Computed values

PET-MAD-S 1.6 (machine-learned potential) predicts that rhombohedral Sb (+0.75% biaxial strain in the (0001) plane) (remark: without LO-TO splitting) has a highest Γ-point phonon frequency of 158 cm^-1. Experiment gives Sb (R-3m) a highest zone-centre phonon of 150 cm⁻¹ (at room temperature, by Raman spectroscopy, on crystalline antimony of 99.999% purity). HSE06@PBE predicts that ordered Cd0.5Zn0.5S0.5Se0.5 (P3m1) (-2.4% uniaxial strain along [0001], other dimensions held) has a calculated energy gap of 1.68 eV. Experimentally, Cd0.5Zn0.5S0.5Se0.5 (wurtzite, P63mc) has a band gap of 2.45 eV (film, 300 K, optical transmission). DFT-PBEsol gives ScTaO4 (Cmc2_1) (remark: doubtful) a m_h* (harmonic average over directions) of 1.453 m₀. DFT-r2SCAN gives AlGa3P4 (P-43m) a volume of 20.3 Å3/atom. DFT-PBEsol predicts that FeAuNi2 (Pmma) has a density ρ of 12.35 g cm⁻³, an average distance from each atom to its closest neighbor of 2.444 Å, a unit cell dimension a of 5.290 Å, a unit-cell edge length b of 3.555 Å, a lattice parameter c of 5.295 Å and a mean Au-site bond distance (CN = 12) of 2.660 Å. PBE+D4 gives zincblende AlN a ⟨ε_∞⟩ of 4.574, a directionally averaged long-wavelength refractive index of 2.139 and an optical anisotropy Δn (n_e − n_o) of 0.000. Measurements on it find an electronic permittivity of 4.2 (zinc blende). Measurements on AlN (phase not stated) find a refractive index of 2.2 (visible light). DFT (LDA) predicts that ordered W0.5Mo0.5Se2 (P-6m2) has a m_h* (harmonic average over directions) of 0.868 m₀. DFT-r2SCAN gives ordered Cs0.5Rb0.5NiF4 (P4/nmm) a total magnetic moment per atom of 0.00 Bohr magnetons per atom. mBJ predicts that Mg2ZnO3 (P-6m2) (+0.5% biaxial strain in the (0001) plane) has an electron band mass of 0.44 m₀. DFT (LDA) gives CoNi3Ge2Si2 (P4mm) (+1.6% uniaxial strain along [001]) a DOS within ~0.2 eV of E_F of 0.227 states/eV per atom. DFT-PBE predicts that SrAl2TiO6 (R32) has a formation enthalpy of -2.80 eV atom⁻¹. DFT-PBEsol gives B2 ScPt (Pm-3m) (remark: doubtful) a DOS within ~0.2 eV of E_F of 0.562 states/eV per atom and a mean Fermi velocity ⟨v_F⟩ of 7.914 10⁵ m/s. PET-OMat-S (machine-learned potential) gives IrCo (R-3m) a volume of 12.9 Å3/atom. GLLB-SC predicts that Ba2SnTiO6 (Fm-3m) (+2% biaxial strain in the (001) plane) has a calculated energy gap of 4.47 eV. DFT-PBE predicts that WMo7N8 (P3m1) has a unit cell dimension a of 5.751 Å, a lattice parameter c of 5.674 Å, a density ρ of 9.885 g cm⁻³ and an average distance from each atom to its closest neighbor of 2.150 Å. WC gives Fe (Fm-3m) (remark: doubtful) a DOS within ~0.2 eV of E_F of 1.605 states/eV per atom and a mean Fermi velocity ⟨v_F⟩ of 3.784 10⁵ m/s.